Computed values

- barium yttrium indium silicide BaY3InSi2 in Pm, #6: DFT-r2SCAN theoretical density 4.82 g cm⁻³, ΔE vs. competing phases 32 meV per atom, cohesive energy 4.44 eV per atom, DOS at EF 0.54 per eV per atom
- Ti-Cr-Al compound Ti4CrAl15 in I4/m, #87: DFT-PBEsol heat of formation -0.34 eV per atom
- GeSi2P4 in C2/m, #12: r2SCAN+rVV10 calculated minimum direct band gap 1.01 eV
- Cr2Se2S in P-1, #2, (213)-oriented surface: r2SCAN+rVV10 surface formation energy 0.89 J/m²
- iron titanium oxide Fe2TiO5 in Cc, #9: DFT-HSE06 HSE06 mean altermagnetic band splitting 0.079 eV
- yttrium copper arsenide Y2Cu3As4 in P4mm, #99: r2SCAN+rVV10 net magnetization 0.00 μB/atom
- MgCdZn2O4 in I-42m: DFT-HSE06 calculated minimum direct band gap 2.48 eV, calculated E_gap with SO coupling 2.48 eV
- technetium nitride TcN in P4/mbm, #127: DFT-r2SCAN net magnetization 0.00 μB/atom
- Mn-Ni-Ga compound MnNi2Ga3 in P-3m1, #164: DFT-r2SCAN net magnetization 0.00 μB/atom
- CuGeO3 in Pnma, #62: r2SCANh volume 10.6 Å^3/atom [experimental value: CuGeO3 (Pmma): volume = 11.98 Å³/atom (diffraction)]
- Fe3IrCd in C2/m: DFT-r2SCAN (remark: the magnetic order is undecided) maximum magnetic moment on an individual atom 3.14 Bohr magnetons, saturation magnetisation μ_0M_s 1.51 T, spin polarization ratio at the Fermi energy (absolute value) 13 %, energy advantage of parallel spin alignment over the best alternative arrangement 0.0 meV per magnetic atom
- rock-salt CoO in Fm-3m, #225: DFT-r2SCAN shear modulus G 69 GPa, elastic modulus (E) 185 GPa [experimental value: shear modulus = 71.3 GPa (298 K), Young's modulus = 186 GPa (cubic, polycrystal, 293 K, isotropic average from single-crystal data)]
- rhombohedral B4C: SCAN volume 7.3 Å^3/atom
- Fe-Sn compound Fe3Sn in Pm-3m, #221: DFT-r2SCAN shear modulus G 67 GPa, elastic modulus (E) 174 GPa
- manganese iron platinum boride MnFe3PtB4 in P42mc, #105: DFT-r2SCAN compression modulus 229 GPa
- nickel beryllium silicide Ni2BeSi in P21, #4, (10-2)-oriented surface, non-spin-polarized: DFT-r2SCAN electron work function 4.98 eV